Compound, Symmetry, System, Theory, Remark, Highest Γ-point phonon frequency [cm⁻¹], experimental value
chalcopyrite cadmium germanium arsenide, I-42d, "(001)-plane biaxial strain: +1.5%, cell clamped out of plane", DFT (r2SCAN), "doubtful: differences from other cells or methods may come from unequal k-meshes, smearings or other settings; without LO-TO splitting", 251, unstrained CdGeAs2 (I-42d): highest zone-centre phonon = 273.7 cm⁻¹ (room-temperature micro-Raman)
GaInP2, P3m1, "(0001) biaxial strain, ε = +1.6%", MACE-MPA-0 (machine-learned potential), without LO-TO splitting, 333, "unstrained GaInP2 (alloy, F-43m): highest zone-centre phonon = 372 cm⁻¹ (infrared transmission)"
LiAsI4, C2/m, -, PBE+D3(BJ), without LO-TO splitting, 258, -
PtZrS4, P2/c, -, PET-OMAD-S+D3(BJ) (machine-learned potential), without LO-TO splitting, 348, -
AuCd2, I4/mcm, -, DFT-LDA, without LO-TO splitting, 198, -
ZrHf2S6, P-3m1, +0.75% [1-100] uniaxial strain, r²SCAN+D3(BJ), without LO-TO splitting, 353, -
CrIn2O6, P-31m, -1.5% [0001] uniaxial strain, MACE-MPA-0+D3(BJ) (machine-learned potential), without LO-TO splitting, 579, -
L12 InAg3, -, +3% [001] uniaxial strain, DFT (r2SCAN), "doubtful: the k-mesh, or the interpolation on it, may be too coarse; without LO-TO splitting", 149, -
Ga2PAs, P3m1, at 1.5 GPa, CHGNet 0.3.0 (machine-learned potential), without LO-TO splitting, 271, -
GaPtMn, F-43m, same cell size and shape as MnPtSb, DFT (PBE), without LO-TO splitting, 145, -
β′-ZnAg, Pm-3m, -, PET-OMAD-S (machine-learned potential), without LO-TO splitting, 162, -
Ti2AlCuO6, R3, -2% [1-100] uniaxial strain, rigid-ion Morse (force field), without LO-TO splitting, 857, -
P-gold monobromide, -, +2% [100] uniaxial strain, PBE+D3(BJ), without LO-TO splitting, 240, -
Re3MoO12, P4/mmm, -, PET-MAD-S 1.6 (machine-learned potential), without LO-TO splitting, 1049, -
Ta2AlCN2, Pm, -, MACE-MPA-0 (machine-learned potential), without LO-TO splitting, 537, -
hafnium orthosilicate, Cmmm, "(001) biaxial strain, ε = -2%", DFT (PBE), without LO-TO splitting, 874, unstrained HfSiO4 (I41/amd): highest zone-centre phonon = 1018 cm⁻¹ (Raman spectroscopy)
Tl6ClBr5, C2/m, -, SevenNet-l3i5 (machine-learned potential), without LO-TO splitting, 84, -
Li2TaPO6, P4/m, at 4 GPa, MACE-MPA-0+D3(BJ) (machine-learned potential), without LO-TO splitting, 925, -
AlPS2Te2, C2, "(001)-plane biaxial strain: +3%, cell clamped out of plane", PBE+D3(BJ), without LO-TO splitting, 510, -
MoReS4, -, sheet, DFT (r2SCAN), without LO-TO splitting, 423, -
Si3Ge2Sn, P3m1, "(0001) biaxial strain, ε = +1.2%", PET-OMat-S (machine-learned potential), without LO-TO splitting, 419, -
B1 scandium mononitride, -, -, r²SCAN+rVV10, without LO-TO splitting, 314, "ScN (Fm-3m): highest zone-centre phonon = 340.7 cm⁻¹ (film, spectroscopic ellipsometry)"
HfTiPb2O6, P4/mmm, -, SevenNet-0 (machine-learned potential), without LO-TO splitting, 774, -
PtZrCaSrO6, Pmmm, -, CHGNet 0.3.0 (machine-learned potential), without LO-TO splitting, 778, -
IrScCaSrO6, F-43m, -, MACE-MPA-0 (machine-learned potential), without LO-TO splitting, 796, -
MoWS4, P-6m2, -, r²SCAN+rVV10, without LO-TO splitting, 471, -
cobalt ditelluride, -, nanosheet, DFT (PBE), without LO-TO splitting, 193, -
Ga2SeS, P-6m2, -, PET-OMat-S+D3(BJ) (machine-learned potential), without LO-TO splitting, 338, "GaSe0.5S0.5 (alloy, layered hexagonal, P63/mmc): highest zone-centre phonon = 340 cm⁻¹ (Raman spectroscopy)"
Sc3AlN4, P4/mmm, -, PET-OMAD-S+D3(BJ) (machine-learned potential), without LO-TO splitting, 776, -
Ag2Mg, Cmcm, 12 GPa, DFT (PBEsol), without LO-TO splitting, 317, -
fluorite-type Al2Cu, Fm-3m, -, EAM (force field), without LO-TO splitting, 234, -
Ge7Si, Pmm2, "(100) biaxial strain, ε = -1.5%", PET-MAD-S 1.6 (machine-learned potential), without LO-TO splitting, 389, -